First-principles data

compound	space group	theory	result	observed
Sr2NF	R-3m	r2SCAN	N quadrupolar coupling constant CQ (absolute value) 0.624 MHz; highest-frequency N NQR line 0.468 MHz; principal EFG component Vzz at the F site -1.00 ×10²¹ V/m²; EFG asymmetry parameter η at the F site 0.00	-
Rb2PbZrSe4 (rubidium lead zirconium selenide)	P2/m	r2SCAN	r2SCAN band gap before spin-orbit correction 0.63 eV	-
LiPdGeO4	Imma	r2SCAN	principal EFG component Vzz at the Li site 0.10 ×10²¹ V/m²; EFG asymmetry parameter η at the Li site 0.50; Li quadrupolar coupling constant CQ (absolute value) 0.097 MHz; highest-frequency Li NQR line 0.050 MHz; principal EFG component Vzz at the Ge site -2.85 ×10²¹ V/m²; EFG asymmetry parameter η at the Ge site 0.09	-
Au-Pd-Ga compound Au2PdGa	P4/mmm	r2SCAN	mean imaginary dielectric constant ε₂ due to interband transitions at wavelengths of 800 to 2500 nm 18	-
Cs2As3	Fmmm	r2SCAN+rVV10 shifted to the HSE06 gap	na(589 nm) 1.57; refractive index n along [010] at λ = 589 nm 2.09; refractive index at 589 nm for light polarized along c 1.13	-
Na2TlInF6 (sodium thallium indium fluoride)	R3	HSE06	theoretical min. direct gap 5.52 eV; theoretical SOC-corrected band gap 5.14 eV; theoretical direct band gap with SOC 5.42 eV	-
Ca-Mg-Ga compound Ca3MgGa3	Cmcm	r2SCAN	G 24.4 GPa; Young's modulus E 61.2 GPa; Poisson's ratio σ 0.25; density 3.28 g cm⁻³; hydrostatic bulk modulus 41.1 GPa; universal elastic anisotropy index 0.35	-
MgV2O4	I41/a	r2SCAN+U	maximum spin moment within an atomic sphere 1.50 Bohr magnetons; stabilization energy of the best altermagnetic state over the best competing magnetic state -2.8 meV per magnetic atom	MgV2O4 (tetragonally distorted spinel, I-4m2): ordered moment = 0.47 μB (for V, neutron diffraction)
V2CoIr2CuAl2	P-4m2	r2SCAN	ρ × λ (worst axis) 45.8 ×10⁻¹⁶ Ω m²; transport spin polarization 33 %	-
Y2PdAl6Si4 (yttrium palladium aluminum silicide)	R-3m	r2SCAN	average atomic basin volume of yttrium from Bader analysis 16.3 Å3; average atomic basin volume of palladium from Bader analysis 35.2 Å3; average atomic basin volume of aluminum from Bader analysis 8.2 Å3; average atomic basin volume of silicon from Bader analysis 33.8 Å3	-
Pd-Bi compound Pd8Bi	I4/mmm	r2SCAN	Pd 4d projected DOS at the Fermi level (states/eV per Pd atom) 1.04; Bi 6s projected DOS at the Fermi level (states/eV per Bi atom) 0.11; Bi 6p projected DOS at the Fermi level (states/eV per Bi atom) 0.20	-
HfPd2Cu	I4/mmm	r2SCAN	atomic volume 15.2 Å^3/atom	-
Ba3ThS7 (barium thorium sulfide)	Imm2	r2SCAN+rVV10	electron DOS mass mde 1.7 mₑ; CB effective density of states at 300 K 5.7e+19 per cm³; energy separation to the next conduction band 0.57 eV; hole eff. mass 2.2 mₑ; hole density-of-states effective mass 4.8 mₑ; valence-band effective DOS at 300 K 2.7e+20 per cm³	-
C12H16Cu2N8	Fdd2	r2SCAN+rVV10	⟨q_Bader⟩(Cu) 0.75 e; ⟨q_Bader⟩(C) 0.54 e; ⟨q_Bader⟩(N) -1.12 e; ⟨q_Bader⟩(H) 0.06 e	-
Sc-Ir-Pt-Sn compound Sc2IrPt3Sn4	P-4m2	r2SCAN	atomic volume 20.6 Å^3/atom	-
Sr-Cu-Ga compound Sr2Cu2Ga	C2/c	r2SCAN	imaginary dielectric function ε2 (interband only) at 0.5 eV 72; imaginary dielectric function ε2 (interband only) at 0.75 eV 48; imaginary dielectric function ε2 (interband only) at 1 eV 35; imaginary dielectric function ε2 (interband only) at 1.25 eV 25; imaginary dielectric function ε2 (interband only) at 1.5 eV 19; imaginary dielectric function ε2 (interband only) at 2 eV 13	-
AgGaS2 (silver gallium sulfide)	Pmn21	r2SCAN	theoretical min. direct gap 0.26 eV	AgGaS2 (chalcopyrite, I-42d): band gap = 2.68 eV
Sc3MgN	P21/m	r2SCAN	occupation n_3d per Sc atom 1.8; DOS-weighted average of E − EF over occupied Sc 3d states -1.59 eV; occupation n_2p per N atom 4.2; DOS-weighted average of E − EF over occupied N 2p states -4.25 eV	-
CeMgCu2	P63/mmc	r2SCAN	bare plasma frequency ωpl 3.31 eV; bulk resistivity × electron mean free path 14.1 ×10⁻¹⁶ Ω m²; minimum plasma frequency 2.57 eV; max. plasma freq. 3.63 eV; product of resistivity and electron mean free path along the most favourable axis 12.0 ×10⁻¹⁶ Ω m²; ρ × λ (worst axis) 21.8 ×10⁻¹⁶ Ω m²	-
Ba4LaTiNb3O15	P3m1	r2SCAN	average atomic basin volume of barium from Bader analysis 21.4 Å3; average atomic basin volume of lanthanum from Bader analysis 18.4 Å3; average atomic basin volume of titanium from Bader analysis 6.9 Å3; average atomic basin volume of niobium from Bader analysis 9.1 Å3; average atomic basin volume of oxygen from Bader analysis 13.0 Å3	-
UNpCl6 (uranium neptunium chloride)	R-3	r2SCAN+U	net magnetization 0.32 T	-
V-Ni-Ga compound V2NiGa	Immm	r2SCAN	reflectance at 450 nm 52 %; reflectance at 550 nm 52 %; reflectance at 633 nm 52 %; reflectance at 650 nm 52 %	-
CsTlCdCl6 (cesium thallium cadmium chloride)	P312	r2SCAN+rVV10 shifted to the HSE06 gap	refractive index perpendicular to the c axis at 589 nm 1.78; refractive index at 589 nm for light polarized along c 1.77	-
MgGaRhO4 (magnesium gallium rhodium oxide)	P4122	r2SCAN	NN Mg–O separation 1.98 Å; NN Ga–O separation 1.99 Å; NN Rh–O separation 2.05 Å	-